{"compound": "SrAu₄CuGa₂ (101̄0)", "space_group": "R3̄m, rhombohedral", "system": "6.3 Å film", "method": "PBEsol", "workfunction [eV]": 4.05}
{"compound": "ScHf2N3", "space_group": "P-3m1", "system": "(10-10) surface, 13.7 Å film", "method": "r²SCAN", "workfunction [eV]": 4.13}
{"compound": "TaIr (100)", "space_group": "Pmma, orthorhombic", "system": "6.9 Å film", "method": "BLYP", "workfunction [eV]": 3.81}
{"compound": "W₂Mo₉ (100)", "space_group": "C2/m, monoclinic", "system": "9.6 Å film", "method": "LDA", "workfunction [eV]": 4.21}
{"compound": "Sc₃Si (010)", "space_group": "Pnma, orthorhombic", "system": "12.6 Å film", "method": "PBEsol", "workfunction [eV]": 3.10}
{"compound": "L12 AuCu₃ (311)", "space_group": "Pm3̄m, cubic", "system": "6.7 Å film", "method": "vdW-DF3-opt2", "workfunction [eV]": 4.85}
{"compound": "Sc₆GeTe₅ (100)", "space_group": "C2/m, monoclinic", "system": "10.0 Å film", "method": "HSE06", "workfunction [eV]": 3.37}
{"compound": "Ti₂ZnGe₃ (010)", "space_group": "Amm2, orthorhombic", "system": "3.7 Å film", "method": "r²SCAN", "workfunction [eV]": 4.40}
{"compound": "Ti₂NbAl₃ (100)", "space_group": "Cmmm, orthorhombic", "system": "9.9 Å film", "method": "r²SCAN", "workfunction [eV]": 4.08}
{"compound": "Co2Ni3Al2", "space_group": "C2/m", "system": "(110) surface, 9.8 Å film", "method": "WC", "workfunction [eV]": 4.23}
{"compound": "Hf₅TiRh₄ (110)", "space_group": "P4/mmm, tetragonal", "system": "9.2 Å film", "method": "r2SCAN+SOC", "workfunction [eV]": 4.01}
{"compound": "Hf₂MnRh", "system": "(110) film, about 9 Å thick, with Ir for the outermost Mn", "method": "r²SCAN", "workfunction [eV]": 4.39}
{"compound": "BaTiPt (100)", "space_group": "P4/nmm, tetragonal", "system": "11.3 Å film", "method": "MS-PBEl", "workfunction [eV]": 2.61}
{"compound": "ZrRuIn", "system": "(010) film, about 12 Å thick ({001} on the underlying tetragonal axes), with Cd for the outermost In", "method": "HSE06", "workfunction [eV]": 3.45}
{"compound": "Zr₃NO (0001)", "space_group": "R3̄, rhombohedral", "system": "10.4 Å film", "method": "PBEsol", "workfunction [eV]": 4.14}
{"compound": "TiGe (001)", "space_group": "Cmcm, orthorhombic", "system": "5.5 Å film", "method": "GAM", "workfunction [eV]": 3.79}
{"compound": "SrPtIn4", "space_group": "Cmcm", "system": "(110) surface, 8.8 Å film", "method": "HSE06", "workfunction [eV]": 3.42}
{"compound": "TiTe2", "space_group": "P63mc", "system": "sheet, 1 layer", "method": "HSE06+D3(BJ)", "remark": "doubtful", "workfunction [eV]": 4.75, "expt.": "TiTe2 (1T-CdI2 type, P-3m1): work function 5.5 eV ((001) face, very-low-energy electron diffraction)"}
{"compound": "In₃Sn (100)", "space_group": "I4/mmm, tetragonal", "system": "4.7 Å film", "method": "r²SCAN", "workfunction [eV]": 4.17}
{"compound": "Mo₆Ag (100)", "space_group": "Fmmm, orthorhombic", "system": "7.8 Å film", "method": "r2SCAN+SOC", "workfunction [eV]": 3.97}
{"compound": "IrRhNi₂ (100)", "space_group": "I4̄m2, tetragonal", "system": "5.4 Å film", "method": "PBEsol", "workfunction [eV]": 5.28}
{"compound": "NbCuAl (110)", "space_group": "I4mm, tetragonal", "system": "12.2 Å film", "method": "PBEsol", "workfunction [eV]": 4.26}
{"compound": "Sc₅Pd₄Zn (110)", "space_group": "P4/mmm, tetragonal", "system": "9.2 Å film", "method": "r²SCAN", "workfunction [eV]": 3.62}
{"compound": "β-RbCO₂ (010)", "system": "11.3 Å film", "method": "PBEsol", "workfunction [eV]": 3.85}